Co6Ga5Al (space group Cmmm) by DFT (PBEsol) -> formation energy from the elements -0.38 eV atom⁻¹
monoclinic nickel monosilicide (space group P2$_{1}$/c, no. 14) by DFT (PBEsol) -> electronic density of states near the Fermi level (within about 0.2 eV) 0.439 states/eV per atom
triclinic C$_{22}$H$_{32}$S$_{4}$ (space group P$\bar{1}$, no. 2) by HSE06+D3(BJ) -> average electron effective mass 2.34 m0
rhombohedral silver aluminum sulfide (space group R3m, no. 160) by AM05 -> computed band gap 1.70 eV [experiment: AgAlS2 (I-42d): band gap 3.13 eV (single crystal, room-temperature gap)]
hexagonal TiCo$_{7}$ intermetallic (space group P$\bar{6}$m2, no. 187), +1.5% (0001) biaxial strain by DFT-LDA -> electronic density of states near the Fermi level (within about 0.2 eV) 1.347 states/eV per atom, electron spin polarization in an energy window around E$_{F}$ -30.73 %, largest on-site spin moment 1.369 Bohr magnetons
tetragonal ordered Sn$_{3}$CdTe$_{0.5}$Se$_{3.5}$ (space group I4/mmm, no. 139) by DFT (r2SCAN) -> formation energy from the elements -0.43 eV atom⁻¹
trigonal CaAg$_{2}$S$_{2}$ (calcium silver sulfide) (space group P$\bar{3}$m1, no. 164) by PET-MAD-S 1.6 (machine-learned potential) -> C$_{44}$ 23.12 GPa, polycrystalline Poisson's ratio ν (Hill average) 0.342, v$_{L}$ (polycrystal) 4.209 km s⁻¹, transverse wave speed c$_{T}$ in a polycrystalline solid 2.063 km s⁻¹, θ$_{D}$^el 250.6 K
cubic MoCd$_{6}$ intermetallic (space group Fm$\bar{3}$m, no. 225) by vdW-DF-cx -> total magnetic moment per atom 0.02 μ_B/atom
Zn4Cd6SeSTe8 (space group P1), +1% biaxial strain in the (001) plane, other dimensions held by sX-LDA -> computed band gap 1.26 eV
trigonal ordered V$_{3}$Te$_{0.5}$Se$_{0.5}$ (space group P$\bar{3}$, no. 147) by MS0 (remark: doubtful: it includes the strain energy of another functional's geometry) -> formation energy from the elements -0.26 eV atom⁻¹
hexagonal Hf$_{3}$RhMn$_{2}$Al$_{3}$ intermetallic (space group P$\bar{6}$2m, no. 189) by MACE-MPA-0 (machine-learned potential) (remark: doubtful: it relaxed to a cell whose proportions differ from the given one's by over 8%; without LO-TO splitting) -> highest phonon wavenumber at q = 0 (without LO–TO splitting) 304 cm⁻¹
rhombohedral TiScBr$_{6}$ (titanium scandium bromide) (space group R$\bar{3}$, no. 148) by DFT (PBEsol) -> total magnetic moment per atom 0.12 μ_B/atom